DFT-PBEsol run on Mg3SnSi2O8 (space group C2/m) finished: median energy of the optical transitions = 8.142 eV, hole mass (harmonic mean over directions) = 2.340 m_e
DFT-PBEsol run on intermetallic Y3NiZn2Al3 (space group P-62m, #189), -2% axial strain in the [0001] direction finished: volume = 18.9 Å³ per atom
MS-B86bl run on BaIn2O4 (barium indium oxide) (space group P21/m, #11) (remark: doubtful: it includes the strain energy of another functional's geometry) finished: formation energy = -1.82 eV per atom
DFT-PBEsol run on La7YO12 (space group Pm), -0.8% biaxial strain in the (001) plane finished: energy relative to the unstrained cell = 1.438 meV/atom, mean in-plane stress, positive in tension = -1.788 GPa
r²SCAN+D3(BJ)-ATM run on C18H18Br2N2O2 (space group P-1, #2), at 2 GPa finished: hole mass (harmonic mean over directions) = 2.001 m_e
vdW-DF-C09 run on LiCuCl3 (lithium copper chloride) (space group Cmc21, #36) finished: density of states within about 0.2 eV of the Fermi level = 0.502 states/eV per atom, spin polarisation near the Fermi level = -32.41 %, largest spin moment on one atom = 0.390 μB
DFT-r2SCAN run on In12C2P3N (space group P1, #1) finished: lattice constant a = 6.351 Å, lattice constant b = 7.441 Å, lattice constant c = 8.241 Å, density = 6.766 g/cm³, mean distance to the nearest neighbour = 2.458 Å, shortest distance from N to its first shell of neighbours = 2.359 Å
DFT-r2SCAN run on CaTiAs2O8 (space group P-3, #147) finished: electron effective mass = 0.93 electron masses
PET-OMAD-S+D3(BJ) (machine-learned potential) run on HgO (space group P3221), -1% uniaxial strain along [11-20] finished: volume = 15.3 Å³ per atom; vs experiment: unstrained HgO (Imm2): volume 16.13 Å³/atom (diffraction)
SevenNet-l3i5 (machine-learned potential) run on LaLuAu2O6 (lanthanum lutetium gold oxide) (space group R32, #155) finished: formation energy = -1.58 eV per atom
DFT-r2SCAN run on intermetallic AgCu5 (space group P-3m1, #164) finished: formation energy = 0.09 eV per atom
DFT-r2SCAN run on Ta2O5 (ditantalum pentoxide) (space group Pbam, #55), +2% axial strain in the [100] direction finished: lattice constant a = 5.755 Å, lattice constant b = 11.88 Å, lattice constant c = 3.583 Å, density = 5.991 g/cm³, mean distance to the nearest neighbour = 1.863 Å, shortest distance from O to its first shell of neighbours = 1.818 Å; vs experiment: unstrained Ta2O5 (phase not stated): density 8.2 g/cm³ (printed as specific gravity)
mBEEF run on Sn2Si4GeC (space group Pm, #6), shear strain of +3.38% between the [001] and [010] directions finished: calculated band gap = 0.00 eV
r²SCAN+D3(BJ) run on ordered Sr5N2Se0.5S1.5 (space group P1, #1), ε_biax = -1% in the (010) plane finished: calculated band gap = 1.14 eV
DFT-PBEsol run on intermetallic CoCuAuNi2 (space group P4mm, #99), ε_biax = +0.8% in the (001) plane finished: magnetic moment = 0.50 μB per atom
r²SCAN+rVV10 run on Co2Pt5Ni5 (space group C2/m) (remark: doubtful: it includes the strain energy of another functional's geometry) finished: formation energy = -0.11 eV per atom